{"formula": "AgSn", "sg": "Cmcm", "xc": "DFT (r2SCAN)", "cell volume per atom [Å³/atom]": 22.1}
{"formula": "orthorhombic ZnAs", "case": "under 16 GPa", "xc": "PET-OMat-S (machine-learned potential)", "direction-averaged lattice contribution to the thermal conductivity at 300 K [W/m·K]": 3.016, "average lattice thermal conductivity of the isotopically pure crystal at 300 K [W/m·K]": 3.035, "observed": "ZnAs (Pbca) at ambient pressure: thermal conductivity = 2 W/(m K) (295 K, total conductivity measured at 2-400 K)"}
{"formula": "rhombohedral InAl3NSb3", "sg": "R3m, #160", "xc": "DFT (PBEsol)", "electronic DOS in a window of about ±0.2 eV centered on the Fermi energy [states/eV per atom]": 0.127, "Voigt–Reuss–Hill shear modulus [GPa]": 22.56, "E_VRH [GPa]": 59.92, "elastic constant C11 [GPa]": 86.07, "elastic constant C12 [GPa]": 43.55, "elastic constant C13 [GPa]": 38.03}
{"formula": "monoclinic ZrTiTa10", "sg": "C2/m, #12", "xc": "hybrid DFT (HSE06)", "calculated electronic band gap [eV]": 0.00}